Lattice constant c: theory against experiment

CaMnF6 (R-3)
- calculated, PBEsol: 14.03 Å
- calculated, r²SCAN: 14.21 Å
- measured: 14.13 Å (LiSbF6 type)

Rb3NiF7 (P4/mbm)
- calculated, r²SCAN: 5.845 Å
- measured: 5.857 Å (diffraction)

hexagonal Ge2Sb2Te5 (P-3m1)
- calculated, rev-vdW-DF2: 17.12 Å
- calculated, r2SCAN+rVV10: 17.29 Å
- calculated, rVV10: 17.35 Å
- measured: 17.281 Å (trigonal, single crystal)

CuAl2-type Ta2Ni
- calculated, PBE: 4.863 Å
- calculated, r²SCAN: 4.842 Å
- calculated, PBEsol: 4.809 Å
- calculated, LDA: 4.771 Å
- measured: 4.86 Å (diffraction)
- measured: 4.872 Å (diffraction)

LiCrTe2 (P-3m1)
- calculated, PBEsol: 6.401 Å
- measured: 6.545 Å (1.8 K, neutron powder diffraction)

BaAu2Sn2 (P4/nmm)
- calculated, r²SCAN: 11.26 Å
- measured: 11.213 Å (273 K, diffraction)

C14 TiZn2 (P63/mmc)
- calculated, PBEsol: 8.021 Å
- calculated, PBE: 8.148 Å
- calculated, r²SCAN: 8.103 Å
- measured: 8.21 Å (MgZn2 type (C14), X-ray diffraction)

Nd2AlNO3 (I4mm)
- calculated, PBEsol: 12.3 Å
- measured: 12.53 Å
- measured: 12.505 Å (tetragonal)
- measured: 12.52 Å (tetragonal)